DFT-LDA predicts that rock-salt CrN [Fm-3m] (remark: not the ground state) has a magnetic moment per atom of 1.10 μB per atom.
PET-OMAD-S (machine-learned potential) predicts that trigonal Si3C2Ge [P3m1] (at 4 GPa) has a volume of 12.6 Å^3/atom.
DFT (PBE) gives rhombohedral Al2NP [R3m] (-2.25% uniaxial strain along [0001]) an E(ε) − E(0) of 6.072 meV/atom and a uniaxial tensile stress (negative in compression) of -5.490 GPa.
DFT (PBE) gives W2MoGeSi5 [Cm] (-0.75% biaxial strain in the (001) plane) an E(ε) − E(0) of 2.568 meV/atom and a mean in-plane stress (negative in compression) of -3.843 GPa.
SCAN predicts that a sheet of Hf2SnS3Se3 (remark: doubtful) has a valence band maximum below the vacuum level of 6.42 eV.
PBE+U gives tetragonal V4CaCs2O12 [P4/mmm] an enthalpy of formation of -2.55 eV/atom.
DFT (PBE) predicts that orthorhombic NiPdPtMn [Pmmm] has a magnetic moment per atom of 1.19 μB per atom.
DFT (PBE) gives ilmenite-type MnGeO3 [R-3] (-1% uniaxial strain along [0001]) a highest spin magnetic moment among all atomic sites of 4.762 Bohr magnetons. Experiment gives unstrained MnGeO3 (R-3) an ordered moment of 4.6 μB (for Mn, 4.2 K, time-of-flight neutron powder diffraction).